Calculations on the (310) cubic Cu$_6$Sr$_5$O$_8$ surface (Im$\bar{3}$m, No. 229) with DFT-r2SCAN (remark: may be polar) yield a surface energy of 0.82 J/m².
Calculations on cubic WTa (Fd$\bar{3}$m, No. 227) with DFT-r2SCAN yield a computed band gap of 0.00 eV.
With DFT-r2SCAN, we obtain for orthorhombic Bi$_2$Ca$_5$SrBaSiO$_6$ (Cmcm, No. 63) an energy of formation of -2.61 eV per atom.
With DFT-r2SCAN, we obtain for Al4Sn3Ta3S20 (P1) a bulk modulus of 20 GPa.
Calculations on monoclinic AuMg$_2$I$_5$ (C2/m, No. 12) (ion: Mn2+) with a hybrid's calculation of manganese's light (HSE06 ΔSCF on r2SCAN+U's structure, scaled to measurement) yield an energy of Mn²⁺'s emission of 1.86 eV.
Calculations on orthorhombic Ti$_{11}$NiO$_{24}$ (C222, No. 21) with r2SCAN+U yield a bulk modulus of 192 GPa.
With DFT-r2SCAN, we obtain for cubic InZr$_3$C (Pm$\bar{3}$m, No. 221) a volume of 19.1 Å³ per atom.
Calculations on monoclinic Al$_4$Ge$_3$O$_{12}$ (C2/c, No. 15) with DFT-HSE06 yield a complexity factor of the electrons in HSE06 of 1, an electron mass in HSE06, in the lightest direction of 0.39 mₑ, an electron mass in HSE06, in the heaviest direction of 0.48 mₑ, a least vertical distance from the electrons' band to the next, near its edge, in HSE06 of 1.44 eV, an assured complexity factor of the electrons in HSE06 of 1 and an assured density-of-states mass of the electrons in HSE06 of 0.41 mₑ.
With DFT-HSE06, we obtain for rhombohedral ZrSrB$_2$S$_6$ (R$\bar{3}$, No. 148) a computed band gap of 2.57 eV.
With DFT-r2SCAN, we obtain for the (10$\bar{1}$0) hexagonal Ru$_2$AgBa$_3$O$_9$ surface (P6$_3$/mmc, No. 194) a surface energy of 0.68 J/m².
Calculations on tetragonal Ag$_2$CuTi (P4/nmm, No. 129) with DFT-r2SCAN yield an energy of formation of -0.05 eV per atom.
Calculations on the (110) cubic Al$_7$Ti surface (Fm$\bar{3}$m, No. 225) with DFT-r2SCAN yield a surface energy of 1.11 J/m².